Task: estimate the DFT (PBEsol) result for CuGa₃P₂S₂ in P-4m2 (remark: without LO-TO splitting).
Answer: highest-frequency Γ mode without LO–TO splitting 383 cm^-1

Task: estimate the r2SCAN meta-GGA result for Mg5S2Te3 in I-4m2 (+3.6% shear strain between [110] and [001]) (remark: without LO-TO splitting).
Answer: highest-frequency Γ mode without LO–TO splitting 329 cm^-1

Q: What does HSE06 hybrid DFT give for K₂AuBr₂Cl₂ in Cmmm (-0.5% biaxial strain in the (001) plane) (remark: without LO-TO splitting)?
A: The highest-frequency Γ mode without LO–TO splitting is 266 cm^-1.

Task: estimate the r²SCAN+rVV10 result for GeSb₂Te₄ in R3m (+1% uniaxial strain along [11-20]) (remark: without LO-TO splitting).
Answer: highest-frequency Γ mode without LO–TO splitting 184 cm^-1
When GeSb2Te4 (alloy, R-3m) is measured, the highest zone-centre phonon is 172.5 cm⁻¹ (film, Raman scattering at 633 nm).

Task: estimate the DFT (PBEsol) result for MgCd₃Se₂Te₂ in Cmm2 (remark: without LO-TO splitting).
Answer: highest-frequency Γ mode without LO–TO splitting 271 cm^-1

Task: estimate the PET-OMAD-S (machine-learned potential) result for Hf2PdAu3 in P4mm (remark: without LO-TO splitting).
Answer: highest-frequency Γ mode without LO–TO splitting 158 cm^-1

Task: estimate the DFT (PBEsol) result for FeSi-type RuGe (-1% uniaxial strain along [110]) (remark: without LO-TO splitting).
Answer: highest-frequency Γ mode without LO–TO splitting 304 cm^-1

Q: What does r2SCAN meta-GGA give for Ge4As7N in R3 (on the lattice of Si4As7N) (remark: without LO-TO splitting)?
A: The highest-frequency Γ mode without LO–TO splitting is 493 cm^-1.

Q: What does r²SCAN+D3(BJ) give for InAlO₃ in Cmc2₁ (remark: without LO-TO splitting)?
A: The highest-frequency Γ mode without LO–TO splitting is 804 cm^-1.

Task: estimate the DFT (PBEsol) result for PbSe₂ in P4₂/mnm (remark: without LO-TO splitting).
Answer: highest-frequency Γ mode without LO–TO splitting 158 cm^-1

Q: What does MACE-MPA-0 (machine-learned potential) give for BaSr₂HfSn₂O₉ in P3m1 (remark: without LO-TO splitting)?
A: The highest-frequency Γ mode without LO–TO splitting is 764 cm^-1.

Task: estimate the PET-OMat-S (machine-learned potential) result for Y₂BiO₂ in I4/mmm (+4.5% uniaxial strain along [100]) (remark: without LO-TO splitting).
Answer: highest-frequency Γ mode without LO–TO splitting 511 cm^-1